DFT results

With OFR2, we obtain for Y₃C (space group #166) a mean atomic volume of 25.1 Å³ per atom.
With HSE06, we obtain for Y3GeN (space group Pm-3m) (remark: doubtful: it includes the strain energy of another functional's geometry) a formation enthalpy of -1.10 eV per atom.
With r2SCAN, we obtain for Cr₂GaC MAX phase (space group #194) ((0001) biaxial strain, ε = -3%) a DOS near E_F (about ±0.2 eV) of 0.652 states/eV per atom, an E(ε) − E(0) of 23.78 meV per atom and an average in-plane stress (tensile positive) of -12.18 GPa.
With r2SCAN+D3(BJ), we obtain for C30H36Br2N2O4 (space group P-1) (at 1 GPa) an effective mass of electrons of 3.06 m_0.
With PBEsol, we obtain for NbW4Mo5 (space group P4/mmm) (+2% uniaxial strain along [001]) a DOS near E_F (about ±0.2 eV) of 0.611 states/eV per atom and a σ_uniaxial (tensile > 0) of 8.226 GPa.
With r2SCAN, we obtain for Ti₇Bi (space group #139) ((110) biaxial strain, ε = -1.5%) a DOS near E_F (about ±0.2 eV) of 1.182 states/eV per atom, an E(ε) − E(0) of 7.618 meV per atom and an average in-plane stress (tensile positive) of -3.877 GPa.
With HSE06, we obtain for Hf₄ZrN₄ (space group #87) a theoretical band gap E_g of 0.00 eV.
With r2SCAN, we obtain for RbRhS₂ (space group #160) an effective mass of electrons of 0.46 m_0.
With HSE12s, we obtain for BeCu₂GeS₄ (space group #82) ((001) biaxial strain, ε = -0.5%) a strong-absorption edge at α = 10 × 10⁴ cm⁻¹ of 3.221 eV, an optical reflectance for 589 nm light of 21.71 %, an index of refraction at 589 nm of 2.745, a k (589 nm) of 0.000, an index of refraction at 193 nm of 2.850 and a k (193 nm) of 1.119.
With v2-sregTM, we obtain for Zr₂Ti₂CN₃ (space group #160) (under uniaxial strain of +2.4% in the [0001] direction) a DOS near E_F (about ±0.2 eV) of 0.350 states/eV per atom.
With PET-OMat-S (machine-learned potential), we obtain for Ti₃Co₄Cu (space group #166) a mean atomic volume of 12.5 Å³ per atom.
With rVV10, we obtain for Mn₂CoGe (space group #123) ((001) biaxial strain, ε = -1.5%) a magnetic moment of 1.27 Bohr magnetons per atom. In experiments on unstrained Mn2CoGe (F-43m), the saturation moment per atom is 0.7475 μB (polycrystal, 5 K, SQUID).
With LDA, we obtain for TiIr (space group Pm-3m) a formation enthalpy of -0.79 eV per atom.
Calculations on C12H12O4 (space group C2/m) with PET-OMat-S+D3(BJ) (machine-learned potential) (remark: doubtful: it relaxed to a cell whose proportions differ from the given one's by over 8%; without LO-TO splitting) yield a highest phonon wavenumber at q = 0 (without LO–TO splitting) of 3131 cm-1.
With r2SCAN+rVV10, we obtain for TiNBr (space group #166) a mean atomic volume of 16.2 Å³ per atom. In the lab, TiNBr (Pmmn) shows a volume of 18.26 Å³/atom (diffraction).
With r2SCAN, we obtain for TiTaV₂C₄ (space group #12) a theoretical band gap E_g of 0.00 eV.